Calculated properties

compound	space group	system	theory	result	experiment
ordered Ta0.8Nb0.2N	Amm2	(001) in-plane biaxial strain of -1%	GGA-PBEsol	density of states within about 0.2 eV of the Fermi level 0.046 states/eV per atom; energy relative to the unstrained cell 5.843 meV/atom; mean in-plane stress, positive in tension -8.421 GPa	-
PtNiSi2	Pmn21	+1.5% uniaxial strain parallel to [010]	GGA-PBEsol	density of states within about 0.2 eV of the Fermi level 0.276 states/eV per atom; energy relative to the unstrained cell 1.925 meV/atom; uniaxial stress, positive in tension 2.854 GPa	-
Fe3In2	R-3m	(0001) in-plane biaxial strain of +1%, no out-of-plane cell relaxation	GGA-PBEsol	density of states within about 0.2 eV of the Fermi level 0.868 states/eV per atom; spin polarisation near the Fermi level -49.21 %; largest spin moment on one atom 2.065 μB; energy relative to the unstrained cell 2.509 meV/atom; mean in-plane stress, positive in tension 2.627 GPa	-
Ti4NbN5	C2/m	+2% [100] uniaxial strain, lateral dimensions fixed	GGA-PBE	density of states within about 0.2 eV of the Fermi level 0.448 states/eV per atom; energy relative to the unstrained cell 5.564 meV/atom; uniaxial stress, positive in tension 9.178 GPa	-
HfMoCN	P3m1	(0001) in-plane biaxial strain of -3.6%	SCAN	density of states within about 0.2 eV of the Fermi level 0.776 states/eV per atom; mean Fermi velocity 3.039 10⁵ m/s	-
NiRhCo2	P3m1	cell parameters taken from RuRhCo2	GGA-PBE	density of states within about 0.2 eV of the Fermi level 1.114 states/eV per atom; mean Fermi velocity 2.866 10⁵ m/s; spin polarisation near the Fermi level -46.43 %; largest spin moment on one atom 1.812 μB	-
CuSe	P63/mmc	relaxed from the NiAs structure type	GGA-PBE	density of states within about 0.2 eV of the Fermi level 0.643 states/eV per atom; mean Fermi velocity 5.367 10⁵ m/s; energy relative to the P63/mmc structure 70.60 meV/atom	-
Au2InAs	Pmn21	-	LDA	density of states within about 0.2 eV of the Fermi level 0.354 states/eV per atom	-
Li6CSe	P-6m2	under 12 GPa	SCAN	density of states within about 0.2 eV of the Fermi level 0.094 states/eV per atom	-
HoBi	Fm-3m	[110], [001] shear strain component = +4.5%	GGA-PBE	density of states within about 0.2 eV of the Fermi level 8.910 states/eV per atom; mean Fermi velocity 0.338 10⁵ m/s; spin polarisation near the Fermi level -96.06 %; largest spin moment on one atom 3.627 μB	unstrained HoBi (tetragonally distorted rock-salt, antiferromagnetic, Fm-3m): ordered moment 10.3 μB (single crystal, for Ho, single-crystal neutron diffraction refinement)
LiY2Pt	Fm-3m	-	r²SCAN	density of states within about 0.2 eV of the Fermi level 0.704 states/eV per atom; mean Fermi velocity 3.467 10⁵ m/s	-
Ta4WC5	R-3m	-0.75% biaxial strain in the (0001) plane	GGA-PBE	density of states within about 0.2 eV of the Fermi level 0.338 states/eV per atom; energy relative to the unstrained cell 2.365 meV/atom; mean in-plane stress, positive in tension -4.498 GPa	-